Computed values

When low-temperature monoclinic BaBiO3 [P21/c] is calculated with r²SCAN, the magnetic moment is 0.00 μB per atom.
We ran r2SCAN+rVV10 on Cs2GeSbAs [C2/m] and found that its calculated density is 4.50 g cm⁻³, its energy above the lowest-energy combination of other phases is 20 meV per atom and its E_coh is 2.81 eV/atom.
When Sn4Sc [Cmcm] is calculated with PBEsol, the volume is 24.8 Å3/atom.
When TiLi2O3 [C2/m] is calculated with HSE06, the volume is 8.8 Å3/atom. As measured, TiLi2O3 (C2/c) has a volume of 8.86 Å³/atom (diffraction).
When Ni6Co6PuB6 [R-3m] is calculated with PBEsol, at 300 K with vibrations, the atomic volume at 300 K with phonon contributions (PBEsol) is 9.74 Å3/atom.
We ran r2SCAN+rVV10 on Cs2AuScI6 [P4/mmm] and found that its energy above the lowest-energy combination of other phases is 106 meV per atom.
We ran r2SCAN, with polar phonons by Feynman's polaron on alpha-Al2ZnS4 and found that its electron large-polaron effective mass is 0.492 m0.
When InPd2Na [I4/mmm] is calculated with r²SCAN, the theoretical VBM–CBM gap is 0.00 eV.